Calculated properties

[PET-OMAD-S+D3(BJ) (machine-learned potential)] Hf4ZrS2Se8 (space group P-3m1), at a pressure of 4.5 GPa: mean atomic volume = 20 Å3/atom
[DFT-PBEsol] CdMg4S5 (space group P3m1): mean atomic volume = 23 Å3/atom
[DFT-PBEsol] EuB6 (space group Pm-3m): mean atomic volume = 10 Å3/atom; vs expt.: volume 10.51 Å³/atom (diffraction)
[DFT-PBE] HgZn3S2Se2 (space group P3m1): mean atomic volume = 23 Å3/atom
[GFN1-xTB (tight binding)] GeSi5 (space group P3m1), at 3 GPa: mean atomic volume = 22 Å3/atom
[DFT-r2SCAN] rock-salt HfN (space group Fm-3m), +3% isotropic strain within the (001) plane: mean atomic volume = 12 Å3/atom; vs expt.: unstrained HfN (Fm-3m): volume 11.53 Å³/atom (diffraction)
[PET-OMAD-S (machine-learned potential)] MgHgTe10 (space group C2/m), at a pressure of 1 GPa: mean atomic volume = 30 Å3/atom
[PET-MAD-S 1.6 (machine-learned potential)] Ta6NbC7 (space group R-3m), +2% biaxial strain in the (0001) plane: mean atomic volume = 11 Å3/atom